DFT-r2SCAN gives Yb3Si5 (P-62m) a formation energy of -0.59 eV/atom. Experimentally, Yb3Si5 (P-62m) has a formation enthalpy of -330 kJ/mol (298 K, Knudsen effusion mass spectrometry and weight loss).
DFT-r2SCAN gives Sr2YMg9 (R-3m) a Sr 4d PDOS at E$_F$ (states/eV/Sr atom) of 1.04 and an Y 4d PDOS at E$_F$ (states/eV/Y atom) of 1.68.
DFT-r2SCAN predicts that hexagonal Ti$_4$GaGeN$_2$ (P$\bar{6}$m2, #187) has a germanium 4s occupation number per atom of 1.4, a Ge 4s-band center vs. E$_F$ (occupied states) of -9.19 eV, a germanium 4p occupation number per atom of 2.9, a Ge 4p-band center vs. E$_F$ (occupied states) of -3.76 eV, a nitrogen 2p occupation number per atom of 4.1 and a N 2p-band center vs. E$_F$ (occupied states) of -5.72 eV.
DFT-r2SCAN predicts that monoclinic Ba$_8$PdSn$_2$ (C2/m, #12) has a barium 5p occupation number per atom of 6.0, a Ba 5p-band center vs. E$_F$ (occupied states) of -14.62 eV, a palladium 4d occupation number per atom of 9.7, a Pd 4d-band center vs. E$_F$ (occupied states) of -2.57 eV, a tin 5s occupation number per atom of 1.8 and a Sn 5s-band center vs. E$_F$ (occupied states) of -6.80 eV.